{"compound": "Al₅P₂AsSb₂", "space_group": "Imm2", "system": "neutral As(Sb) center, 70 atoms per supercell", "method": "HSE06", "calculated maximum gap around the Fermi energy [eV]": 1.372, "calculated energy gap between occupied and unoccupied states [eV]": 1.372}
{"compound": "Fe6Al2B", "space_group": "P-62m", "system": "neutral B-on-Al antisite, 27-atom cell", "method": "r2SCAN", "average nearest-neighbor outward relaxation at the defect site [Å]": -0.181, "maximum host-atom displacement [Å]": 0.248}
{"compound": "Ga₂O₃", "space_group": "R3m", "method": "DD-RSH-CAM", "calculated maximum gap around the Fermi energy [eV]": 4.936, "calculated energy gap between occupied and unoccupied states [eV]": 4.936, "lab value": "Ga2O3 (beta, monoclinic, C2/m): band gap 4.6 eV (powder, 300 K, diffuse reflectance)"}
{"compound": "PtCoWTi", "space_group": "Pmmm", "system": "neutral v(Pt) center, supercell size: 32 atoms, reference: pure elements", "method": "HSE06", "remark": "doubtful: it includes the strain energy of another functional's geometry", "defect formation enthalpy ΔHf [eV]": 4.60}
{"compound": "NaGeBiTe₃", "space_group": "P3m1", "method": "HSE06", "calculated minimum direct band gap [eV]": 1.588}
{"compound": "In₅PtCa", "space_group": "P4/mmm", "system": "Fe(Pt) center, 1/4 substitution", "method": "r2SCAN", "a [Å]": 4.693, "lattice parameter c [Å]": 7.527, "average distance from the impurity site to the 8 nearest atoms [Å]": 2.757, "relative variation of the volume per atom [%]": -0.276}
{"compound": "Pd₃W", "space_group": "Pmmn", "method": "OFR2", "electronic density of states near the Fermi level (within about 0.2 eV) [states/eV per atom]": 0.637}
{"compound": "(010)-oriented KAsF₆ surface", "space_group": "C2/m", "system": "7.7-Å-thick slab", "method": "LDA", "VBM depth below vacuum [eV]": 9.98}
{"compound": "GaZnNO", "space_group": "Pca2₁", "system": "Ge(Ga) center, 1/8 substitution", "method": "PBEsol", "remark": "doubtful", "substitution energy E_sub [eV]": 1.29}
{"compound": "Co₅B₂P", "space_group": "Fmmm", "system": "Fe(Co) center (4-fold site), 1/20 substitution", "method": "HSE06", "remark": "doubtful: it includes the strain energy of another functional's geometry", "substitution energy E_sub [eV]": 0.19}
{"compound": "NiY₃Te", "space_group": "P2₁/m", "method": "HSE12s", "electronic density of states near the Fermi level (within about 0.4 eV) [states/eV per atom]": 0.705}
{"compound": "YScO2", "space_group": "R-3m", "system": "neutral Sc vacancy, 28-atom cell, from the pure elements", "method": "PBEsol", "defect formation enthalpy ΔHf [eV]": 2.76}